Compound & Symmetry & Functional & Result & observed \\
\hline
cubic Mn$_2$CoSn & #216 & r²SCAN & lattice parameter a 6.204 Å; density ρ 7.998 g/cc; average nearest-neighbor distance 2.686 Å; minimum first-shell coordination distance d$_{min}$ of Sn 2.686 Å; longest Sn–X distance (X = first-shell neighbor) 2.686 Å & a = 6.059 Å (polycrystal, powder XRD) \\
fluorite-type PtAl2 & Fm-3m & r²SCAN & lattice parameter a 5.905 Å; density ρ 8.036 g/cc; average nearest-neighbor distance 2.557 Å; average distance from Pt to its 8 nearest neighbors 2.557 Å & a = 5.92 Å (cF12), density = 7.963 g/cm³ (X-ray) \\
Heusler ScPd$_2$Sn & - & r²SCAN & lattice parameter a 6.539 Å; density ρ 8.943 g/cc; average nearest-neighbor distance 2.832 Å & a = 6.502 Å (polycrystal, powder X-ray diffraction) \\
2H-ScCuO$_2$ & - & r²SCAN & lattice parameter a 3.225 Å; cell parameter along the c axis 11.39 Å; density ρ 4.547 g/cc; average nearest-neighbor distance 1.902 Å; average distance from Sc to its 6 nearest neighbors 2.123 Å & a = 3.216, c = 11.408 Å (50 K, diffraction) \\